DFT results

compound; symmetry; case; theory; remark; average volume per atom [Å^3/atom]; expt.
Ge1 N2 O1 Si1; Cc, #9; under biaxial strain of +3% in the (001) plane; GGA-PBE; -; 14; -
Al1 Na1 Te2; I4/mcm, #140; uniaxial [100] strain of +4.5%; GGA-PBEsol; -; 28; -
SiGe3; P3m1; +1% biaxial strain in the (0001) plane; GGA-PBE; -; 23; -
Mo3 Nb1 S8; Pmm2, #25; uniaxial [001] strain of +1.5%; GFN1-xTB (tight binding); doubtful: it relaxed to a cell whose proportions differ from the given one's by over 8%; 17; -
MnFe3; Pm-3m; +1.5% biaxial strain in the (001) plane; GGA-PBE; doubtful; 11; -
Mg2Pb; Fm-3m; at 4.5 GPa; r²SCAN; -; 24; Mg2Pb (Fm-3m) at ambient pressure: volume = 26.38 Å³/atom (293 K, diffraction)
Br3 Hg1 K1; R3c, #161; -; GGA-PBE; -; 35; -
Ba1 Bi1 Li1; P-6m2, #187; -; GGA-PBE; -; 34; -